First-principles data

Hf2ZrTiSi4 (#6), biaxially strained by -0.75% in the (100) plane; DFT-PBE; density of states within about 0.2 eV of the Fermi level 0.260 states/eV per atom
NiO (#166), -1.2% uniaxial strain parallel to [0001]; MACE-MPA-0 (machine-learned potential); volume 9.5 Å³ per atom [expt.: unstrained NiO (Fm-3m): volume 9.11 Å³/atom (diffraction)]
2H-WSe2 (#194); DFT (LDA); computed band gap 0.81 eV [expt.: band gap 1.2 eV (layer-type)]
Na3In3P2 (#47); DFT-PBEsol; density of states within about 0.2 eV of the Fermi level 0.483 states/eV per atom
TiSnSi2O8 (#143), under an applied pressure of 1.5 GPa; HSEsol; computed band gap 5.43 eV
Cd2ZnTe3 (#44), under biaxial strain of -3% in the (010) plane, other dimensions fixed; bond-order (force field) (remark: without LO-TO splitting); top optical phonon 251 cm⁻¹
Tl2Ga2SSe3 (#156); PBE+D3(BJ); computed band gap 0.00 eV
ScAuGe (#186); DFT-PBEsol (remark: doubtful: the average over energy may be far from the value at the Fermi level itself, and can even change the other way); density of states within about 0.2 eV of the Fermi level 0.295 states/eV per atom
VO2(R), -1% uniaxial strain parallel to [001]; PET-OMat-S (machine-learned potential) (remark: doubtful: it relaxed to a cell whose proportions differ from the given one's by over 8%); energy relative to the unstrained cell 0.877 meV/atom; uniaxial stress, positive in tension -2.562 GPa
O3-NaCoO2, +3% strain along the [1-100] axis, no transverse cell relaxation; DFT-PBEsol; energy relative to the unstrained cell 7.891 meV/atom; uniaxial stress, positive in tension 9.247 GPa
CsCl-type VMn, under +1.8% shear between [001] and [110]; AM05; computed band gap 0.00 eV
ZrTiN2 (Cmmm), -1% biaxial strain in the (010) plane; DFT-PBEsol; volume 10.5 Å³ per atom
In4Ga3AlN8 (#6); GFN1-xTB (tight binding); lowest optical phonon at the zone centre (negative if imaginary) 52.94 cm⁻¹
HfTi2Mo3N6 (#156); DFT (LDA); density of states within about 0.4 eV of the Fermi level 0.388 states/eV per atom
Hg5Zn3S4Se4 (#8); Stillinger-Weber (force field); volume 24.5 Å³ per atom
TaSbO5 (#10); HSE06@PBE; computed smallest direct gap 3.223 eV